DFT results

We ran r2SCAN meta-GGA on orthorhombic VFePd4 (Cmmm) (remark: doubtful) and found that its magnetic moment is 0.00 μB/atom. We ran GW (G0W0 from r²SCAN) on rhombohedral Cs3K2AgSb2 (R-3m) (under biaxial strain of -3.6% in the (10-10) plane, other dimensions fixed) and found that its calculated electronic band gap is 2.24 eV. When Pt3Ni4Cu (I4/mmm) (at 10 GPa) is calculated with rVV10 (remark: doubtful), the magnetocrystalline anisotropy energy (positive for an easy axis) is 0.387 meV atom⁻¹, the magnetocrystalline anisotropy energy density (positive for an easy axis) is 4.885 MJ/m³ and the element-resolved orbital moment for the most magnetic element is 0.024 μB. When tetragonal Zn8Ge (I4/mmm) is calculated with r2SCAN meta-GGA, the average volume per atom is 14.9 Å³/atom. When hexagonal CsLuTe2 (P6_3/mmc) is calculated with r2SCAN meta-GGA, the average volume per atom is 38.3 Å³/atom. When trigonal Ba3SrZn3Cl14 (P31m) is calculated with r2SCAN meta-GGA, the calculated direct band gap is 4.623 eV. We ran PET-OMat-S (machine-learned potential) on tetragonal SrNiRuSn2 (P4/nmm) and found that its frequency of the lowest Γ-point optical mode (negative values denote imaginary frequencies) is -35.83 cm-1. When trigonal MgCd5Se2Te4 (P3m1) is calculated with DFT (PBEsol), the average volume per atom is 31.7 Å³/atom. When orthorhombic TiMoIr2Co4 (Cmmm) is calculated with BEEF-vdW (remark: doubtful: it includes the strain energy of another functional's geometry), the E_f is -0.25 eV/atom. We ran r2SCAN meta-GGA on trigonal Co3Ag6Sn2Bi (P3m1) and found that its E_f is 0.27 eV/atom. In the lab, unstrained AgGaO2 (Pna21) shows a volume of 13.59 Å³/atom (293 K, diffraction). We ran HSE06 hybrid DFT on α-AgGaO2 (R-3m) (+0.8% uniaxial strain along [0001]) and found that its average volume per atom is 12.1 Å³/atom. When BaAgBi (P63/mmc) (+3% biaxial strain in the (11-20) plane, other dimensions held) is calculated with PBE0 (remark: doubtful: the k-points may have missed a band edge, or a crossing of bands), the calculated direct band gap is 0.758 eV.